LiFe6Ge5 (R-3m): theory against experiment

Volume. Calculations give 13.4 Å³/atom with r2SCAN meta-GGA. Measurements give 13.38 Å³/atom (diffraction).